Simulation summary

formula & symmetry & system & theory & remark & result & observed \\
\hline
B1 yttrium monoselenide & - & - & vdW-DF-cx & - & volume per atom 23.5 Å³ per atom & volume 23.76 Å³/atom (diffraction) \\
vanadium disulfide & - & nanosheet, uniaxial strain εyy = +3%, y in-plane and ⊥ shortest lattice vector & DFT-LDA & - & mean nearest-neighbour distance 2.311 Å; thickness between the outermost atoms 2.902 Å; shortest S–X distance (X in the first shell) 2.311 Å; maximum distance from S to its first-shell neighbors 2.331 Å; resulting in-plane strain in the transverse direction -0.362 % & - \\
Zr3Mo2Si3 & #193 & - & DFT (PBE) & - & electronic DOS in a window of about ±0.4 eV centered on the Fermi energy 0.582 states/eV per atom & - \\
ε-Ag3Sn & Pmmn & +1.6% biaxial strain in the (001) plane, other dimensions held & DFT (PBEsol) & - & mean nearest-neighbour distance 2.928 Å; shortest Ag–X distance (X in the first shell) 2.921 Å; maximum distance from Ag to its first-shell neighbors 3.023 Å & - \\
Ni3Ga2Sb2 & C2/m & +1.5% uniaxial strain along [100] & DFT (PBE) & - & maximum distance from Ga to its first-shell neighbors 2.491 Å; mean lateral strain ε_lat -0.382 % & - \\
CuNi3Ag2Sn2 & #25 & - & DFT (PBE) & - & volume per atom 15.3 Å³ per atom & - \\
NaGdO2 & #141 & biaxial ε∥ = +1%, (001) plane & PET-OMat-S (machine-learned potential) & without LO-TO splitting & highest Γ-point phonon frequency 395 1/cm & - \\
TiMoS4 & #187 & - & PBE+D3(BJ) & - & lattice parameter along the a axis 3.217 Å; c-axis lattice parameter 11.87 Å; crystallographic density Dx 4.246 g cm⁻³; mean nearest-neighbour distance 2.408 Å & - \\
Pd5CuSn6 & #164 & in the Au5CuSn6 lattice & DFT (PBE) & - & theoretical bandgap energy 0.00 eV & - \\
Au6In4SnBi & #12 & biaxial ε∥ = -3.6%, (010) plane & DFT (PBE) & - & lattice parameter along the a axis 14.19 Å; b-axis lattice constant 5.328 Å; c-axis lattice parameter 9.192 Å; crystallographic density Dx 11.80 g cm⁻³; mean nearest-neighbour distance 2.806 Å; shortest Au–X distance (X in the first shell) 2.764 Å & - \\
Hf2Se3Te & - & sheet & PBE+SOC & doubtful & electronic DOS in a window of about ±0.2 eV centered on the Fermi energy 0.126 states/eV per atom & - \\
Cd2SSe & #156 & [0001] axis strained by +3%, remaining dimensions unchanged & HSE06 hybrid DFT & - & theoretical min. direct gap 1.201 eV & - \\
Sn3Si & #156 & - & DFT (PBEsol) & - & heat of formation 0.12 eV atom⁻¹ & - \\
Li2TiF6 & P42/mnm & - & DFT (PBEsol) & - & volume per atom 10.7 Å³ per atom & volume 10.64 Å³/atom (diffraction) \\
Mg2PBr & #187 & - & HSE06@PBE & - & theoretical bandgap energy 1.63 eV & - \\
Ga2TeSe & #156 & 10% unlike-species pairs, P3m1 ordering & PBEsol+D3 & doubtful: it includes the strain energy of another functional's geometry & E − E(P3m1 order, 40% unlike pairs) 0.804 meV per atom & - \\